Calculated properties

rev-vdW-DF2 run on N [Immm], at 6 GPa finished: computed band gap = 5.94 eV; vs measured: N2 (Pa-3): optical gap = 8.5 eV (film, 6 K, VUV absorption)
GW (G₀W₀@r2SCAN) run on Ga2B3N5 [Cm], +1.5% biaxial strain in the (010) plane, other dimensions held finished: computed band gap = 4.10 eV
BEEF-vdW run on Hf3NbC3N [Amm2, #38] finished: computed band gap = 0.00 eV
PBEsol run on ordered Sb3Te0.5Se1.5 [Pm, #6], +3.6% biaxial strain parallel to (100), zero out-of-plane strain finished: computed band gap = 0.00 eV
HSE03 run on V2Ni3 [Cmcm, #63] finished: computed band gap = 0.00 eV
r2SCAN+D3(BJ) run on C13H10N4O5 [C2, #5], ε_biax = -3% in the (010) plane finished: computed band gap = 1.97 eV
r2SCAN run on Sb3Al5N7P [P3m1] finished: computed band gap = 0.00 eV
PBE0 run on AgNbO3 [C2/m] finished: computed band gap = 4.14 eV; vs measured: AgNbO3 (Pbcm): band gap = 2.8 eV (polycrystal, UV-vis absorption)